First-principles data

With PBEsol, we obtain for HfNbB4 (Immm) a mean bond length at the Nb site for 12-fold coordination of 2.460 Å.
With SevenNet-l3i5 (machine-learned potential), we obtain for gadolinium oxyselenide (P-3m1) a V/N of 18.3 Å³/atom. In the lab, it shows a volume of 17.81 Å³/atom (diffraction).
Calculations on neutral antisite Si on the Mg sublattice (6-fold site) in Mg4SnSiO8 (P2/m) (28 atoms per supercell, pure elements as reference) with PET-OMat-S (machine-learned potential) yield a formation energy E_f of 4.91 eV.
With PBE, we obtain for the (11-20) surface of PtAuIn4 (R-3m) (4.6 Å film) a density of states within about 0.2 eV of the Fermi energy of 0.537 states/eV per atom.
Calculations on a sheet of InGaSe2 (Pm) (1 layer) with r2SCAN+D4 yield an ionisation energy of 6.21 eV.
Calculations on LaScSb(100) surface (I4/mmm) (4.5 Å thick) with PBEsol yield a surface energy γ of 1.09 J/m².
With PET-OMat-S+D3(BJ) (machine-learned potential), we obtain for In3GaTe2Se2 (Cm) a Hill-averaged shear modulus GH of 12.80 GPa, a VRH-averaged elastic modulus E of 32.62 GPa and a polycrystalline Poisson's ratio ν (Hill average) of 0.274.
Calculations on L10 NiPt(110) surface (P4/mmm) (7.6 Å thick) with PBEsol yield a density of states within about 0.2 eV of the Fermi energy of 1.637 states/eV per atom, a spin polarisation of the electronic states near the Fermi level of -45.29 % and a largest single-site spin moment (m_max) of 0.725 μB.
With PBEsol, we obtain for the (100) surface of NbP2 (C2/m) (11.6 Å film) a vacuum work function of 3.73 eV.
Calculations on a free-standing 2D crystal of indium monotelluride (R3m) (3L) with r2SCAN (remark: doubtful) yield an ionisation energy of 5.01 eV.
Calculations on zinc-blende gallium(III) nitride(110) surface (8.0 Å thick) with LDA yield a surface energy γ of 2.16 J/m².
With PET-MAD-S 1.6 (machine-learned potential), we obtain for thallium arsenic selenide(11-20) surface (R3m) (4.9 Å thick) a surface energy γ of 0.21 J/m².